Simulation summary

With r2SCAN, we obtain for Mo3Co (space group Pm-3n) an average volume per atom of 14.5 A^3/atom.
Calculations on CsAu (cesium auride) (space group Fm-3m) with QSGW with the vertex yield an E_g (QSGW with vertex corrections) of 4.38 eV and a minimum direct band gap from QSGW with vertex corrections of 4.38 eV. As measured, CsAu (Pm-3m) has a band gap of 2.5 eV.